Computed values

## monoclinic GeSn2N4 (Pm)
PET-OMat-S+D3(BJ) (machine-learned potential) results
remark: without LO-TO splitting
highest zone-center phonon: 813 cm⁻¹

## trigonal NbPtS2Se2 (P3m1)
rev-vdW-DF2 results
remark: without LO-TO splitting
highest zone-center phonon: 345 cm⁻¹

## trigonal SnSi5C6 (P31m)
PET-OMAD-S+D3(BJ) (machine-learned potential) results
remark: without LO-TO splitting
highest zone-center phonon: 878 cm⁻¹

## rhombohedral YInN2 (R-3m)
DFT-PBE results
remark: without LO-TO splitting
highest zone-center phonon: 528 cm⁻¹

## orthorhombic ScInN2 (Pmn2_1), +1.6% uniaxial strain along [001]
r²SCAN+D3(BJ) results
remark: without LO-TO splitting
highest zone-center phonon: 633 cm⁻¹

## orthorhombic hafnium(IV) silicate (HfSiO4) (Cmmm)
CHGNet 0.3.0 (machine-learned potential) results
remark: without LO-TO splitting
highest zone-center phonon: 854 cm⁻¹
measured: HfSiO4 (I41/amd): highest zone-centre phonon = 1022 cm⁻¹ (powder, Raman spectroscopy)

## hexagonal barium metatitanate (P6_3/mmc)
DFT-PBEsol results
remark: without LO-TO splitting
highest zone-center phonon: 776 cm⁻¹
measured: BaTiO3 (P4mm): highest zone-centre phonon = 515 cm⁻¹ (single crystal, Raman)

## CdSiCS (P3m1)
DFT-PBEsol results
remark: without LO-TO splitting
highest zone-center phonon: 648 cm⁻¹

## NaSc2AuO4 (C2/m)
SevenNet-0 (machine-learned potential) results
remark: without LO-TO splitting
highest zone-center phonon: 685 cm⁻¹

## hexagonal Cu5Ta3 (P-6m2)
SevenNet-0 (machine-learned potential) results
remark: without LO-TO splitting
highest zone-center phonon: 272 cm⁻¹

## trigonal Mo4SeTe7 (P3m1)
DFT (LDA) results
remark: without LO-TO splitting
highest zone-center phonon: 315 cm⁻¹

## tetragonal ZrSi4C5 (I-4)
GFN1-xTB (tight binding) results
remark: without LO-TO splitting
highest zone-center phonon: 717 cm⁻¹